DFT results

## hexagonal TaLiSe₂ (space group P6̄m2)
DFT-r2SCAN results
conduction-band effective mass: 0.58 m_e

## Hf2GeTiO8 (space group Cmmm)
DFT-HSE06 results
calculated smallest direct gap: 3.423 eV

## PS (space group C2/c), at 4 GPa
r²SCAN+D3(BJ) results
average volume per atom: 19 Å^3/atom
expt.: PS (C2/c) at ambient pressure: volume = 23.57 Å³/atom (diffraction)

## rhombohedral Ga₇NSb₆ (space group R3m)
DFT (LDA) results
remark: doubtful: it includes the strain energy of another functional's geometry
ΔHf: 0.0 eV per atom

## rhombohedral AlGa₃PAs₃ (space group R3m)
TM results
average volume per atom: 22 Å^3/atom

## cubic Ir₃V (space group Pm3̄m), pressure: 9 GPa
MS2 results
average volume per atom: 13 Å^3/atom
expt.: Ir3V (Pm-3m) at ambient pressure: volume = 13.83 Å³/atom (diffraction)

## ScNaS2 (space group R-3m)
HISS+SOC results
calculated smallest direct gap: 2.685 eV

## cubic ScMg₄Sr (space group F4̄3m), +1.6% uniaxial strain parallel to [110]
DFT-HSE06 results
average volume per atom: 27 Å^3/atom

## hexagonal CoTiSi (space group P6̄2m)
DFT-HSE06 results
minimum optical phonon frequency ω_min at the Γ point (imaginary modes negative): 78.25 1/cm

## trigonal AlBPSb (space group P3m1), (0001) in-plane biaxial strain of -1%
r²SCAN+D3(BJ) results
calculated Eg: 0.8 eV

## trigonal Al₃Ga₂InAs₆ (space group P3m1)
DFT-r2SCAN results
average volume per atom: 24 Å^3/atom

## B2Al4N5P (space group P3m1)
DFT-PBEsol results
ΔHf: -0.8 eV per atom